## Hf2RhIn in P4/mmm
r²SCAN results
volume per atom: 19.2 Å³ per atom

## rhombohedral SnTi₁₅Sr₄Ba₁₂O₄₈ in R3m, rhombohedral, start: r²SCAN
GW (G0W0 from r2SCAN) results
calculated bandgap: 4.23 eV

## triclinic calcium iron rhenium oxide (Ca₃Fe₂Re₂O₁₂) in P1, triclinic
r2SCAN+U results
shear modulus: 59 GPa
E: 153 GPa

## triclinic silver indium gallium oxide (Ag₈InGa₇O₁₆) in P1, triclinic, (1 0 0)-oriented surface
r²SCAN results
γ_surf: 0.97 J/m²

## rhombohedral ordered MgSe₀.₅S₀.₅ in R3̄m, rhombohedral
a hybrid's calculation of manganese's light (HSE06 ΔSCF on r2SCAN+U's structure, scaled to measurement) results
Eem(Mn²⁺): 1.893 eV

## (1 0 3̄)-oriented monoclinic CsC₂N₅ surface in C2/c, monoclinic
r²SCAN results
γ_surf: 0.10 J/m²

## monoclinic tantalum cobalt boride (TaCo₂B₂) in C2/m, monoclinic
r²SCAN results
shear modulus: 146 GPa
E: 372 GPa

## orthorhombic calcium indium nitride (Ca₂InN) in Cmcm, orthorhombic, temperature: 1000
PET-MAD corrected by r2SCAN, by classical dynamics at 300 K results
linear thermal expansivity at room temperature by molecular dynamics using an interatomic potential corrected by density functional theory: 17.3 ppm/K

## monoclinic WLaBO₆ in P2₁, monoclinic
a learned potential, on slabs that it relaxed and DFT didn't results
mean surface energy γ of the equilibrium morphology (slabs relaxed by ML force field, not by DFT): 0.91 J/m²
area fraction of the dominant facet family in the Wulff shape (MLIP-relaxed slabs, no DFT relaxation): 31 %
equilibrium crystal shape (ECS) flatness (slabs relaxed by ML potential, not DFT): 1.05
Wulff shape elongation (MLIP-relaxed slabs, no DFT relaxation): 1.3
Wulff shape sphericity (MLIP-relaxed slabs, no DFT relaxation): 0.904

## triclinic titanium niobium selenide (TiNbSe₅) in P1̄, triclinic
r2SCAN+rVV10 results
energy barrier for interlayer sliding: 4.29 meV/Å²
barrier height for layer gliding (at the higher-barrier gap where there are two): 4.29 meV/Å²

## tetragonal Ga₂MgSiAs₄ in I4̄2m, tetragonal
r²SCAN results
enthalpy of formation: -0.42 eV/atom

## hexagonal HoPd₂Al₃ intermetallic in P6/mmm, hexagonal
r²SCAN results
shear modulus: 73 GPa
E: 184 GPa

## hexagonal actinium titanium germanide (AcTiGe₃) in P6₃/mmc, hexagonal, (213̄0)-oriented surface
r²SCAN results
E_vac − EF: 3.99 eV

## Er2MgSe4 in Fd-3m
G0W0 from r2SCAN results
remark: 4f levels left out
calculated QP gap at the G0W0 level: 3.05 eV

## tetragonal NiRhAl₂ intermetallic in P4/mmm, tetragonal, (1 1 0)-oriented surface, spin polarisation off
r²SCAN results
γ_surf: 1.80 J/m²

## rhombohedral scandium titanium nitride (ScTi₃N₄) in R3̄m, rhombohedral
r²SCAN results
magnetic moment per atom: 0.00 μB/atom

## monoclinic VSiO₃ in C2/c, monoclinic
r2SCAN+U results
ρ_calc: 4.01 g cm⁻³
E_hull (compound itself excluded from the hull): 19 meV atom⁻¹

## orthorhombic YIrGa₃ intermetallic in Pnma, orthorhombic, (1 0 1)-oriented surface, slab: large
RPBE results
CO adsorption energy (RPBE): -1.394 eV

## CdHo₂S₄ spinel
r²SCAN results
shear modulus: 25 GPa
E: 67 GPa

## monoclinic Ge₃AsP₂ in C2/m, monoclinic
rev-vdW-DF2 results
ρ_calc: 4.45 g cm⁻³
E_hull (compound itself excluded from the hull): 6 meV atom⁻¹

## cubic La₃Cu₃Bi₄ intermetallic in I4̄3d, cubic, interstitial Ni (Niᵢ)
the study of a defect (r2SCAN+rVV10, against HSE06's band edges) results
ΔHf of the defect at EF = E_VBM + Eg/2 in its most favorable growth limit: 1.08 eV
energy to form the interstitial from its elemental reservoir at a mid-gap Fermi level: 1.08 eV

## orthorhombic titanium indium oxide (Ti₃InO) in Cmcm, orthorhombic
r²SCAN results
volume per atom: 14.9 Å³ per atom

## Mg2CdZnSe4 in I-42m
HSE results
calculated bandgap: 2.67 eV

## tetragonal Ti₄Cu₂In₅ intermetallic in I4/mmm, tetragonal
r²SCAN results
ρ_calc: 7.26 g cm⁻³
E_hull (compound itself excluded from the hull): 140 meV atom⁻¹
cohesive energy (E_coh): 3.60 eV/atom
N(EF): 0.40 per eV per atom